Calculated properties

| Compound | Space group | Case | Theory | Remark | Volume [Å³ per atom] | experiment |
|---|---|---|---|---|---|---|
| ordered Ba₂Sn₀.₇₅Ge₀.₂₅P₂ | P1 | -0.8% (001) biaxial strain | PET-OMat-S (machine-learned potential) | - | 31.8 | - |
| MnLiSbO | Pmma | - | BEEF-vdW | - | 16.8 | - |
| VCo₆Ge (vanadium cobalt germanide) | P4/mmm | -1% (001) biaxial strain | GGA-PBEsol | - | 10.7 | - |
| Ir2B3 | P63/mmc | - | HSE | - | 10.0 | - |
| USi₂ (uranium silicide) | P6/mmm | - | HSE | doubtful: it relaxed to a cell whose proportions differ from the given one's by over 8% | 15.9 | USi2 (I41/amd): volume 18.14 Å³/atom (diffraction) |
| HfSnS₄ (hafnium tin sulfide) | C2/m | +3% (100) biaxial strain | HSE06+D3 | - | 24.3 | - |
| Ba2SbVN4 | P4mm | - | PET-MAD-S 1.6 (machine-learned potential) | - | 16.8 | - |
| CoNi3Al4 | P4/mmm | - | r²SCAN | - | 11.7 | - |
| GeI₂ | P6₃mc | - | r²SCAN+rVV10 | - | 35.6 | GeI2 (P-6m2): volume 32.94 Å³/atom (diffraction) |
| Cd2SnSe3S | Cm | Cm order with 50% unlike pairs | HSE | - | 28.6 | - |
| PtZn₂Ge (platinum zinc germanide) | P6₃/mmc | -3% (0001) biaxial strain | PET-OMat-S (machine-learned potential) | - | 15.8 | - |
| 2H-CdI₂ | P3̄m1 | - | LDA | - | 33.3 | CdI2 (P3m1): volume 35.47 Å³/atom (diffraction) |
| Li₃SbS₃ | R3̄ | - | r²SCAN | - | 20.9 | - |
| CoSc₂O (cobalt scandium oxide) | R3̄m | - | HSE | - | 13.5 | - |
| ordered PbSe₀.₅Te₀.₅ | Fd3̄m | - | HSE | - | 31.8 | - |
| intermetallic Zr₆PtSn | Pm3̄ | - | r²SCAN+rVV10 | - | 21.0 | - |
| Ti₆Sc₂N (titanium scandium nitride) | P3̄m1 | - | GGA-PBEsol | - | 16.6 | - |
| intermetallic RuNiCu₃Al₅ | P4mm | - | GGA-PBEsol | - | 12.7 | - |
| OsHBr₂Cl₄ | C2/m | -3% (100) biaxial strain | HSE06+D3 | - | 25.8 | - |
| C₆H₄BrNO | P2₁ | at a pressure of 2 GPa | rVV10 | - | 10.4 | C6H4BrNO (P21) at ambient pressure: volume 11.84 Å³/atom (100 K, diffraction) |
| CsPbBr3 | P4/mbm | +1.2% biaxial strain in the (001) plane | GGA-PBEsol | - | 39.9 | unstrained CsPbBr3 (Pnma): volume 39.66 Å³/atom (293 K, diffraction) |
| Zr₇HfC₄P | R3m | - | MS-PBEl | - | 17.2 | - |
| intermetallic BeTiIrAl | F4̄3m | - | r²SCAN | - | 13.3 | - |
| Sr2Ca3Pt2 | C2/m | - | LDA | - | 28.4 | - |
| SnSi₄O₉ | C2 | - | r²SCAN+rVV10 | - | 11.0 | - |
| HfGe₃ (hafnium germanide) | Cmcm | - | MACE-MPA-0 (machine-learned potential) | - | 18.2 | - |
| intermetallic MgLuCu₂ | Amm2 | - | HSE | - | 19.1 | - |
| SiSe2 | I4/mcm | - | PBEsol+D3(BJ) | doubtful: it relaxed to a cell whose proportions differ from the given one's by over 8% | 27.0 | SiSe2 (Ibam): volume 28.28 Å³/atom (diffraction) |
| La₃TiAl₂O₉ (lanthanum titanium aluminum oxide) | P3̄m1 | at a pressure of 12 GPa | PET-OMat-S (machine-learned potential) | - | 10.9 | - |
| intermetallic Nb₃Mo₂Ru | Cmmm | - | MACE-MPA-0 (machine-learned potential) | - | 16.6 | - |
| CO₂ | P4₂/mnm | initial structure: P41212 | SCAN+rVV10 | - | 12.9 | CO2 (Pa-3): volume 14.82 Å³/atom (150 K, diffraction) |
| VCoGe (vanadium cobalt germanide) | P4₂/mmc | - | GGA-PBEsol | - | 13.8 | - |